| Compound | Space group | Case | Theory | Remark | Result | expt. |
|---|---|---|---|---|---|---|
| AgCuIn | I4mm | - | GGA-PBEsol | - | calculated band gap 0.00 eV | - |
| TiAl | Fd-3m, #227 | - | GGA-PBEsol | - | magnetic moment 0.57 μB per atom | - |
| Sr2ZrTiO6 | C2/m | -1.6% biaxial strain in the (001) plane | r²SCAN | - | lattice constant a 9.644 Å; lattice constant b 5.579 Å; lattice constant c 5.716 Å; density 5.385 g/cm³; mean distance to the nearest neighbour 2.082 Å; shortest distance from Sr to its first shell of neighbours 2.534 Å | - |
| TaVMn | Imma, #74 | - | HSE12 | doubtful: it relaxed to a cell whose proportions differ from the given one's by over 8% | volume 13.8 Å³ per atom | - |
| Sr2HFCl2 | P-4m2 | - | GGA-PBEsol | - | static dielectric constant 8.9 | - |
| L21 TaNi2Al | - | - | BEEF-vdW | without LO-TO splitting | highest zone-center phonon 292 cm⁻¹ | - |
| Cu3N | Pm-3m | +2.4% biaxial strain in the (110) plane | MS2 | - | volume 13.8 Å³ per atom | unstrained Cu3N (Pm-3m): volume = 13.87 Å³/atom (diffraction) |
| LuAlTa2O8 | Imm2, #44 | - | GGA-PBEsol | - | bulk modulus 210 GPa | - |
| ZnGeN2 | R-3m | - | PET-OMAD-S+D3(BJ) (machine-learned potential) | - | elastic constant C44 65.10 GPa; Poisson's ratio (Hill average) 0.272; longitudinal speed of sound in a polycrystal 7.090 km/s; transverse speed of sound in a polycrystal 3.968 km/s; elastic Debye temperature 626.3 K | - |
| V4GaGe | P4/mmm, #123 | +2% biaxial strain in the (001) plane, other dimensions held | SevenNet-l3i5 (machine-learned potential) | - | lowest optical phonon at the zone centre (negative if imaginary) 102.5 cm⁻¹ | - |
| ordered ScIn0.5Ga0.5O3 | P-3m1, #164 | - | DD-r2SCANH | - | calculated smallest direct gap 4.730 eV | - |
| ordered HgSi0.25Ge0.75 | R3m, #160 | - | GGA-PBEsol | - | density of states within about 0.2 eV of the Fermi level 0.428 states/eV per atom | - |
| Cu2CdSiS2Te2 | C2, #5 | +2% uniaxial strain along [001], other dimensions held | DD-r2SCANH | - | calculated smallest direct gap 1.624 eV | - |
| ZrMnPt | P4/nmm, #129 | - | HSE06 | not the ground state | magnetic moment 1.59 μB per atom | - |
| HgZrF6 | R-3, #148 | - | TASK | doubtful | hole mass (harmonic mean over directions) 1.134 m_e | - |
| ordered Rb2S0.5Se0.5 | P4/mmm, #123 | -0.5% biaxial strain in the (001) plane | GAM | - | volume 42.6 Å³ per atom | - |
| Ba2Cd2In | Immm, #71 | - | GGA-PBEsol | - | longitudinal speed of sound in a polycrystal 2.741 km/s; transverse speed of sound in a polycrystal 1.467 km/s; elastic Debye temperature 152.0 K | - |
| HfZrCoNi | Amm2, #38 | +1% biaxial strain in the (001) plane | r2SCAN+rVV10 | - | volume 15.9 Å³ per atom | - |
| BaHOAt | C2/m | - | GGA-PBEsol | - | formation energy -1.88 eV per atom | - |
| Sc2GaSi2 | P4/mbm | - | PET-OMat-S (machine-learned potential) | - | elastic constant C44 69.98 GPa; Poisson's ratio (Hill average) 0.342; longitudinal speed of sound in a polycrystal 5.682 km/s; transverse speed of sound in a polycrystal 2.788 km/s; elastic Debye temperature 358.3 K | - |
| CsTiO6I | P312, #149 | -3% biaxial strain in the (0001) plane | r²SCAN | without LO-TO splitting | highest zone-center phonon 721 cm⁻¹ | - |
| KTlTeSe4 | Cm, #8 | +0.8% biaxial strain in the (001) plane | r²SCAN | - | lattice constant a 10.76 Å; lattice constant b 8.595 Å; lattice constant c 5.177 Å; density 5.286 g/cm³; mean distance to the nearest neighbour 2.726 Å; shortest distance from Tl to its first shell of neighbours 3.307 Å | - |
| LiAsN2 | I-42d | - | vdW-DF-cx | - | calculated smallest direct gap 2.981 eV | - |
| YGa | Cmcm, #63 | - | HSE03 | without LO-TO splitting | highest zone-center phonon 204 cm⁻¹ | - |
| Y2CuO2 | I4/mmm, #139 | - | LDA | without LO-TO splitting | highest zone-center phonon 564 cm⁻¹ | - |
| ordered In0.8Ga0.2P | I-4, #82 | - | r2SCAN+D3(BJ)-ATM | - | formation energy -0.39 eV per atom | - |
| ZrS2Br2 | C2/m, #12 | +2% biaxial strain in the (001) plane | PET-OMat-S+D3(BJ) (machine-learned potential) | without LO-TO splitting | highest zone-center phonon 533 cm⁻¹ | - |
| KTlAgTaSe4 | I222, #23 | - | DD-r2SCANH | - | calculated band gap 2.91 eV | - |
| Ta3W5 | Pmm2, #25 | - | BLYP | - | density of states within about 0.2 eV of the Fermi level 0.810 states/eV per atom | - |
| IrGa2 | Immm, #71 | - | MS-B86bl | - | density of states within about 0.4 eV of the Fermi level 0.406 states/eV per atom | - |
| BeAg2SnTe4 | I-42m | - | PBEsol+D3(BJ) | - | density of states within about 0.4 eV of the Fermi level 0.285 states/eV per atom | - |
| Hf2RuRh | Fm-3m, #225 | - | GGA-PBEsol | - | density of states within about 0.2 eV of the Fermi level 0.740 states/eV per atom; shear modulus (Hill average) 51.12 GPa; Young's modulus (Hill average) 141.6 GPa; elastic constant C11 245.6 GPa; elastic constant C12 185.5 GPa; elastic constant C44 73.00 GPa | - |